We ran PET-OMat-S (machine-learned potential) on MoTaC$_{2}$ (P4/mmm) and found that its c$_{44}$ is 123.6 GPa, its Voigt-Reuss-Hill Poisson ratio ν$_{VRH}$ is 0.285, its longitudinal sound velocity v$_{l}$ (polycrystalline) is 6.841 km s⁻¹, its polycrystalline shear wave velocity is 3.750 km s⁻¹ and its elastic Debye temperature θ$_{D}$ is 562.5 K.
We ran r²SCAN+D3(BJ) on germanium tetrabromide (GeBr$_{4}$) (P$\bar{4}$3m) (under biaxial strain of +1.5% in the (001) plane) and found that its mass density is 3.558 g cm⁻³, its mean nearest-neighbour (NN) spacing is 2.282 Å, its shortest Ge–neighbor distance in the first coordination shell is 2.282 Å, its maximum first-shell Ge–neighbour separation r$_{max}$ is 2.282 Å and its out-of-plane strain normal to (001) is -0.469 %.
We ran SCAN on SnMoSe$_{4}$ (P2/m) and found that its density of states N(E) averaged over approximately E$_{F}$ ± 0.2 eV is 0.493 states/eV per atom.
We ran rev-vdW-DF2 on HfNbO4 (P-4m2) (-2% biaxial strain in the (001) plane) (remark: doubtful: the average over energy may be far from the value at the Fermi level itself, and can even change the other way) and found that its density of states N(E) averaged over approximately E$_{F}$ ± 0.2 eV is 0.672 states/eV per atom.
When lutetium scandate (LuScO$_{3}$) (P3m1) is calculated with MACE-MPA-0 (machine-learned potential), the atomic volume is 12.0 Å3/atom.
When a 2D sheet of ZnCaCl$_{4}$ is calculated with HSE06, the calculated min. direct gap is 5.956 eV.
When MnSnNP (P3m1) is calculated with PBE, the density of states N(E) averaged over approximately E$_{F}$ ± 0.2 eV is 0.498 states/eV per atom, the average Fermi velocity is 3.203 10⁵ m/s, the spin polarization around the Fermi energy is -21.56 % and the highest spin magnetic moment among all atomic sites is 2.472 μB.
When chalcopyrite copper gallium telluride (I$\bar{4}$2d) (+0.75% [001] uniaxial strain) is calculated with PBE, the a-axis lattice constant is 6.077 Å, the unit-cell edge length c is 12.26 Å, the mass density is 5.702 g cm⁻³, the mean nearest-neighbour (NN) spacing is 2.617 Å, the shortest Cu–neighbor distance in the first coordination shell is 2.594 Å and the maximum first-shell Cu–neighbour separation r$_{max}$ is 2.594 Å. Experimentally, unstrained CuGaTe2 (chalcopyrite, I-42d) has a = 6.013, c = 11.93 Å (298 K) and a density of 5.95 g/cm³ (298 K).
We ran PBE on DyMn4Cu5Pb2 (P4/mbm) (remark: 4f levels left out) and found that its calculated band gap on the k-point mesh, which may exceed the true gap (0 if below 0.1 eV) is 0.00 eV.
We ran PBE on MoWO$_{4}$ (Cmmm) (+1.5% [010] uniaxial strain) and found that its softest optical mode frequency at q = 0 (negative if unstable) is 152.9 cm⁻¹.
When ScGa2Al3N6 (P3m1) is calculated with MACE-MPA-0 (machine-learned potential), the softest optical mode frequency at q = 0 (negative if unstable) is 52.23 cm⁻¹.
When B11 CuTi is calculated with EAM (force field), the atomic volume is 14.8 Å3/atom. As measured, it has a volume of 14.22 Å³/atom (diffraction).